Computed values

We ran DFT-HSE06 on Sr3SiN3 (R-3) and found that its calculated band-gap energy is 0.56 eV.
When a (101) slab of Ba₉Ga₄ (I4/m) (10.4 Å thick) is calculated with BEEF-vdW, the calculated band-gap energy is 0.00 eV.
When the (10-10) surface of Ni2Sn (P63/mmc) (11.0 Å film) is calculated with DFT-PBEsol, the calculated band-gap energy is 0.00 eV.
We ran DFT (LDA) on the (110) surface of ScAg2Zn (P4mm) (7.0 Å film) and found that its calculated band-gap energy is 0.00 eV.
When the (10-11) surface of Mg6Pt2Ag (P-3m1) (7.2 Å film) is calculated with DFT-HSE06, the calculated band-gap energy is 0.00 eV.
We ran DFT-HSE06 on the (010) surface of Mn2ZrWO8 (Cmmm) (7.0 Å film) (remark: not the ground state) and found that its calculated band-gap energy is 3.01 eV.
When Mg2TaN3 (C2/m) is calculated with HISS+SOC, the calculated band-gap energy is 2.65 eV.
When the (311) surface of Ag (Fm-3m) (15.9 Å film) is calculated with HISS, the calculated band-gap energy is 0.00 eV. In experiments on bulk Ag (Fm-3m), the band gap is 0 eV (a metal, no gap).
When a (110) slab of Ru₂RhAl₃ (P4/mmm) (8.4 Å thick) is calculated with DFT-PBEsol, the calculated band-gap energy is 0.00 eV.
We ran DFT-HSE06 on a (010) slab of TaMoSi (Ima2) (6.0 Å thick) and found that its calculated band-gap energy is 0.00 eV.
When a free-standing 2D crystal of GaAlSe₃ (C2/m) (2-layer) is calculated with HSE06+D3(BJ), the calculated band-gap energy is 2.44 eV.
We ran DFT-HSE06 on Sc₂BiS (C2/m) and found that its calculated band-gap energy is 0.00 eV.